Calculated properties

pyrochlore ytterbium dititanate by HSE06+D3 => isotropic shear modulus 120 GPa, isotropic Young's modulus 305 GPa, isotropic Poisson's ratio 0.270, elastic constant C11 396 GPa, elastic constant C12 133 GPa, elastic constant C13 133 GPa
rubidium tetrachlorocuprate(II) (Rb₂CuCl₄) (Cmce, orthorhombic) by vdW-DF2 => isotropic shear modulus 7.44 GPa, isotropic Young's modulus 19.6 GPa, isotropic Poisson's ratio 0.318, elastic constant C11 41.1 GPa, elastic constant C12 12.9 GPa, elastic constant C13 13.0 GPa
Fe3Al (Fm-3m) by optB88-vdW => isotropic shear modulus 72.0 GPa, isotropic Young's modulus 191 GPa, isotropic Poisson's ratio 0.323, elastic constant C11 215 GPa, elastic constant C12 162 GPa, elastic constant C13 162 GPa; vs experimental value: Young's modulus 141 GPa, C11 171 GPa (298 K), C12 131 GPa (298 K)
AlB2-type VB2 (P6/mmm) by BEEF-vdW => isotropic shear modulus 244 GPa, isotropic Young's modulus 571 GPa, isotropic Poisson's ratio 0.167, elastic constant C11 684 GPa, elastic constant C12 118 GPa, elastic constant C13 127 GPa; vs experimental value: Young's modulus 510 GPa
ε-iron monosilicide by optB86b-vdW => isotropic shear modulus 144 GPa, isotropic Young's modulus 356 GPa, isotropic Poisson's ratio 0.233, elastic constant C11 391 GPa, elastic constant C12 138 GPa, elastic constant C13 138 GPa; vs experimental value: shear modulus 116.5 GPa (ultrasonic interferometry with synchrotron X-rays), Young's modulus 312 GPa (polycrystal, 273 K, flexural resonance), C11 316.7 GPa (single crystal, 300 K), C12 105.8 GPa (single crystal, 6.5 K, ultrasonic pulse-echo)
filled skutterudite CeOs₄P₁₂ by PBE0 => isotropic shear modulus 133 GPa, isotropic Young's modulus 328 GPa, isotropic Poisson's ratio 0.228, elastic constant C11 381 GPa, elastic constant C12 111 GPa, elastic constant C13 111 GPa
B2 caesium chloride by RPBE => isotropic shear modulus 3.90 GPa, isotropic Young's modulus 10.3 GPa, isotropic Poisson's ratio 0.326, elastic constant C11 26.4 GPa, elastic constant C12 1.6 GPa, elastic constant C13 1.6 GPa; vs experimental value: shear modulus 10.1 GPa, Young's modulus 25 GPa, Poisson's ratio 0.266 (CsCl type, 298 K, Hill average from single-crystal constants, ultrasonic pulse), C11 36.4 GPa (cubic, 298 K), C12 9 GPa (CsCl type, 298 K)
lutetium nickel borocarbide (LuNi₂B₂C) (I4/mmm, tetragonal) by DFT (PBE) => isotropic shear modulus 75.3 GPa, isotropic Young's modulus 200 GPa, isotropic Poisson's ratio 0.325, elastic constant C11 278 GPa, elastic constant C12 158 GPa, elastic constant C13 133 GPa; vs experimental value: C11 293.9 GPa (77 K, ultrasonic phase method), C12 163.4 GPa (77 K, ultrasonic phase method)